Simulation summary

With HSE06, with the vacuum from r2SCAN+rVV10, we obtain for a (112̄0)-oriented surface of Sc₂O₂Se [#164] an ionisation energy calculated with HSE06 of 4.57 eV and an electron affinity χ calculated with HSE06 of 2.46 eV.

Calculations on a (100)-oriented surface of UO₂Br₂ [#64] with HSE06, with the vacuum from r2SCAN+rVV10 yield an ionisation energy calculated with HSE06 of 8.84 eV and an electron affinity χ calculated with HSE06 of 5.41 eV.

Calculations on a (001)-oriented surface of Ba₃Sc₂O₅Cl₂ [#139] with HSE06, with the vacuum from r2SCAN+rVV10 yield an ionisation energy calculated with HSE06 of 6.42 eV and a HSE06 electron affinity of the most stable surface of 1.23 eV.

With HSE06, with the vacuum from r2SCAN+rVV10, we obtain for a (011̄)-oriented surface of HgNbO₃ [#2] an ionisation energy calculated with HSE06 of 8.51 eV and a HSE06 electron affinity of the most stable surface of 5.12 eV.

Calculations on a (001)-oriented surface of MgNiSb₂F₁₆ [#2] with HSE06, with the vacuum from r2SCAN+rVV10 yield an ionisation energy calculated with HSE06 of 12.36 eV and an electron affinity χ calculated with HSE06 of 9.23 eV.

Calculations on a (100)-oriented surface of ordered Hf₀.₅Zr₀.₅TeO₄ [#4] with HSE06, with the vacuum from r2SCAN+rVV10 yield an ionisation energy calculated with HSE06 of 5.62 eV and a HSE06 electron affinity of the most stable surface of 0.86 eV.

Calculations on the (110) surface of Lu2Si2O7 [C2/m] (against: SiC) with HSE06, with the vacuum from r2SCAN yield an ionisation energy calculated with HSE06 of 8.20 eV and an electron affinity χ calculated with HSE06 of 1.67 eV.

Calculations on a (101̄0)-oriented surface of LiSbTeO₆ [#146] with HSE06, with the vacuum from r2SCAN+rVV10 yield an ionisation energy calculated with HSE06 of 8.81 eV and a HSE06 electron affinity of the most stable surface of 5.89 eV.

Calculations on a (100)-oriented surface of orthorhombic GeS [#62] with HSE06, with the vacuum from r2SCAN+rVV10 yield an ionisation energy calculated with HSE06 of 5.11 eV and a HSE06 electron affinity of the most stable surface of 3.40 eV. When GeS (Pnma) is measured, the electron affinity is 4.11 eV (photoemission ionisation energy minus band gap). When GeS (orthorhombic (GeS-type, Pnma)) is measured, the ionisation energy is 5.7 eV (photoemission).

With HSE06, with the vacuum from r2SCAN+rVV10, we obtain for a (010)-oriented surface of YInF₆ [#11] an ionisation energy calculated with HSE06 of 10.94 eV and an electron affinity χ calculated with HSE06 of 3.88 eV.

With HSE06, with the vacuum from r2SCAN+rVV10, we obtain for a (100)-oriented surface of TaTeF₂ [#71] an ionisation energy calculated with HSE06 of 5.77 eV and a HSE06 electron affinity of the most stable surface of 4.36 eV.

With HSE06, with the vacuum from r2SCAN+rVV10, we obtain for a (001)-oriented surface of AgAlP₂S₆ [#5] an ionisation energy calculated with HSE06 of 6.39 eV and a HSE06 electron affinity of the most stable surface of 3.64 eV.

Calculations on a (112)-oriented surface of TlPO₄ [#63] with HSE06, with the vacuum from r2SCAN+rVV10 yield an ionisation energy calculated with HSE06 of 8.73 eV and an electron affinity χ calculated with HSE06 of 6.15 eV.

Calculations on a (112)-oriented surface of LiBiCr₂O₈ [#82] with HSE06, with the vacuum from r2SCAN+rVV10 yield an ionisation energy calculated with HSE06 of 8.25 eV and a HSE06 electron affinity of the most stable surface of 5.42 eV.

With HSE06, with the vacuum from r2SCAN+rVV10, we obtain for the (001) surface of KPbOF [P4/nmm] an ionisation energy calculated with HSE06 of 5.10 eV and a HSE06 electron affinity of the most stable surface of 1.19 eV.

Calculations on the (100) surface of ZrRhAs [F-43m] with HSE06, with the vacuum from r2SCAN+rVV10 yield an ionisation energy calculated with HSE06 of 4.35 eV and an electron affinity χ calculated with HSE06 of 2.61 eV.

Calculations on a (001)-oriented surface of HgAl₂Te₄ [#121] with HSE06, with the vacuum from r2SCAN+rVV10 yield an ionisation energy calculated with HSE06 of 5.17 eV and a HSE06 electron affinity of the most stable surface of 3.37 eV.

With HSE06, with the vacuum from r2SCAN+rVV10, we obtain for a (010)-oriented surface of BiHgO₂Cl [#63] an ionisation energy calculated with HSE06 of 7.12 eV and a HSE06 electron affinity of the most stable surface of 5.37 eV.

With HSE06, with the vacuum from r2SCAN+rVV10, we obtain for a (111)-oriented surface of NaLi₂Sb [#225] an ionisation energy calculated with HSE06 of 2.61 eV and an electron affinity χ calculated with HSE06 of 1.38 eV.

Calculations on a (100)-oriented surface of AgNbO(SeO₃)₂ [#63] with HSE06, as a correction to r2SCAN+rVV10 yield an ionisation energy calculated with HSE06 of 5.96 eV.

Calculations on the (001) surface of Cu4TiS4 [I-42m] with HSE06, with the vacuum from r2SCAN+rVV10 yield an ionisation energy calculated with HSE06 of 6.83 eV and a HSE06 electron affinity of the most stable surface of 4.45 eV.

Calculations on the (001) surface of TaS2Cl2 [P-1] with HSE06, with the vacuum from r2SCAN+rVV10 yield an ionisation energy calculated with HSE06 of 5.83 eV and a HSE06 electron affinity of the most stable surface of 3.43 eV.

Calculations on a (010)-oriented surface of PBr₅ [#57] with HSE06, with the vacuum from r2SCAN+rVV10 yield an ionisation energy calculated with HSE06 of 6.76 eV and a HSE06 electron affinity of the most stable surface of 3.82 eV.

Calculations on a (100)-oriented surface of TlAlSiS₄ [#3] with HSE06, with the vacuum from r2SCAN yield an ionisation energy calculated with HSE06 of 4.83 eV and an electron affinity χ calculated with HSE06 of 1.87 eV.

With HSE06, with the vacuum from r2SCAN+rVV10, we obtain for a (112̄0)-oriented surface of rosiaite (PbSb₂O₆) an ionisation energy calculated with HSE06 of 7.34 eV and an electron affinity χ calculated with HSE06 of 3.94 eV.

Calculations on a (001)-oriented surface of Nb₂TeSe₂O₁₃ [#5] with HSE06, as a correction to r2SCAN+rVV10 yield an ionisation energy calculated with HSE06 of 9.79 eV.

With HSE06, with the vacuum from r2SCAN+rVV10, we obtain for a (112)-oriented surface of Zn₂GeS₄ [#82] an ionisation energy calculated with HSE06 of 7.49 eV and a HSE06 electron affinity of the most stable surface of 4.35 eV.

With HSE06, with the vacuum from r2SCAN+rVV10, we obtain for a (101̄)-oriented surface of BeGa₂I₄ [#4] (against: Si) an ionisation energy calculated with HSE06 of 5.75 eV and an electron affinity χ calculated with HSE06 of 2.78 eV.

With HSE06, with the vacuum from r2SCAN+rVV10, we obtain for a (100)-oriented surface of Li₂PbZnO₄ [#82] an ionisation energy calculated with HSE06 of 8.54 eV and an electron affinity χ calculated with HSE06 of 6.13 eV.

With HSE06, with the vacuum from r2SCAN+rVV10, we obtain for a (100)-oriented surface of Tl₃PS₄ [#217] an ionisation energy calculated with HSE06 of 6.20 eV and a HSE06 electron affinity of the most stable surface of 3.76 eV.

Calculations on the (01-12) surface of UWO6 [R-3] with HSE06, with the vacuum from r2SCAN+rVV10 yield an ionisation energy calculated with HSE06 of 9.73 eV and a HSE06 electron affinity of the most stable surface of 6.63 eV.

Calculations on the (111) surface of antifluorite K2PtCl6 [Fm-3m] with HSE06, with the vacuum from r2SCAN+rVV10 yield an ionisation energy calculated with HSE06 of 7.75 eV and a HSE06 electron affinity of the most stable surface of 4.64 eV.